Calculated properties

Compound; Symmetry; System; Method; Result; expt.
WP2; Cmc21; +2.4% biaxial strain in the (001) plane; DFT (PBE); "lattice parameter along the a axis 3.265 Å; cell parameter along the b axis 11.48 Å; c 4.924 Å; calculated density 8.845 g/cm³; average nearest-neighbour interatomic distance 2.292 Å; d_min(W–first shell) 2.515 Å"; "WP2 (Cmc21): a = 3.168, b = 11.165, c = 4.975 Å (295 K, X-ray diffraction, on the paper's own axes); unstrained WP2 (MoP2 type, Cmc21): density = 9.17 g/cm³"
ordered Sn0.5Si0.5C; P3m1; 25% unlike-species pairs, P3m1 ordering; DFT (PBEsol); "lattice parameter along the a axis 3.320 Å; c 10.95 Å; calculated density 5.426 g/cm³; average nearest-neighbour interatomic distance 1.973 Å"; -
Ag2NiSn; Pm; +1.2% equibiaxial strain in (001); DFT (PBE); "lattice parameter along the a axis 5.632 Å; cell parameter along the b axis 4.546 Å; c 5.571 Å; calculated density 9.220 g/cm³; average nearest-neighbour interatomic distance 2.673 Å; d_min(Sn–first shell) 2.583 Å"; -
InSbSe3; Cm; at 0.5 GPa; DFT (PBEsol); "lattice parameter along the a axis 12.12 Å; cell parameter along the b axis 3.971 Å; c 6.998 Å; calculated density 4.994 g/cm³; average nearest-neighbour interatomic distance 2.575 Å; average first-shell bond length around the Se site 2.629 Å"; InSbSe3 (α, orthorhombic) at ambient pressure: density = 6.16 g/cm³
Sr2Bi2O4BrCl; Amm2; -; DFT (PBE); "lattice parameter along the a axis 5.705 Å; cell parameter along the b axis 5.829 Å; c 12.98 Å; calculated density 5.945 g/cm³; average nearest-neighbour interatomic distance 2.510 Å; d_min(Sr–first shell) 2.499 Å"; -
ordered CoSi0.25Ge0.75; R3; -; DFT (PBEsol); "lattice parameter along the a axis 6.415 Å; c 7.796 Å; calculated density 8.638 g/cm³; average nearest-neighbour interatomic distance 2.331 Å; d_min(Co–first shell) 2.305 Å; maximum first-shell Co–neighbour separation r_max 2.821 Å"; -
211 MAX phase Zr2AlC; -; -1% equibiaxial strain in (0001); DFT (r2SCAN); "lattice parameter along the a axis 3.285 Å; c 14.67 Å; calculated density 5.362 g/cm³; average nearest-neighbour interatomic distance 2.477 Å; d_min(Zr–first shell) 2.284 Å; maximum first-shell Zr–neighbour separation r_max 2.284 Å"; unstrained Zr2AlC (P63/mmc): a = 3.323, c = 14.57 Å (powder XRD), density = 5.3 g/cm³ (theoretical density from lattice parameters)
KNi4In2; I4/mcm; -; DFT (PBE); "lattice parameter along the a axis 8.111 Å; c 7.705 Å"; -